Calculated properties

| Compound | Symmetry | Case | Functional | Remark | Result | observed |
|---|---|---|---|---|---|---|
| rhombohedral Bi2 In1 Te4 | R-3m | - | r2SCAN+rVV10 | - | average interband ε_2 from 800 to 2500 nm 20.5; average C_abs/V of a small sphere in water (λ = 700–1350 nm) 2.51 μm² per μm³; average C_abs/V of a small sphere in water (λ = 400–700 nm) 7.6 μm² per μm³ | - |
| rhombohedral Ba1 Gd1 O2 | R-3m | - | DFT-r2SCAN | - | modulus of rigidity 64 GPa; E 159 GPa | - |
| monoclinic Au4 Ca1 Ge2 | C2/m | - | DFT-r2SCAN | - | formation energy -0.35 eV/atom | - |
| monoclinic Cu2SiS3 | Cc | - | r2SCANh | without LO-TO splitting | maximum zone-center phonon frequency (no LO-TO splitting) 568 cm-1 | - |
| hexagonal Al2 Cu3 Sc1 | P63/mmc | (21-30) surface | DFT-r2SCAN | - | work function 4.41 eV | - |
| cation-ordered rock-salt Li3NbO4 | - | - | DFT-r2SCAN | - | Γ_4ph/Γ_total of heat-carrying phonons at room temperature (r2SCAN, BTE) 5.7 % | - |
| tetragonal Al1 Mn2 Si1 | I4/mmm | - | DFT-r2SCAN | - | formation energy -0.31 eV/atom | - |
| Ca2Pd2Bi | Immm | - | DFT-r2SCAN | - | formation energy -0.79 eV/atom | - |
| Ruddlesden-Popper Ba2ZrO4 | I4/mmm | - | DFT-r2SCAN | - | compression modulus 116 GPa | - |
| orthorhombic Na2 O3 Si1 | Cmc21 | - | strained cells' levels (r2SCAN, without spin-orbit coupling) | - | deformation potential E_def of the valence band 2.1 eV | - |
| spinel ZnCr2S4 | Fd-3m | - | DFT-r2SCAN | - | compression modulus 96 GPa | bulk modulus = 96 GPa (300 K, synchrotron powder XRD in a diamond anvil cell with helium) |
| tetragonal Cd5 O1 S4 | I-4m2 | - | r2SCAN+rVV10 | - | κ_L along the highest-κ direction at room temperature (r2SCAN, BTE) 5.24 W/(m·K) | - |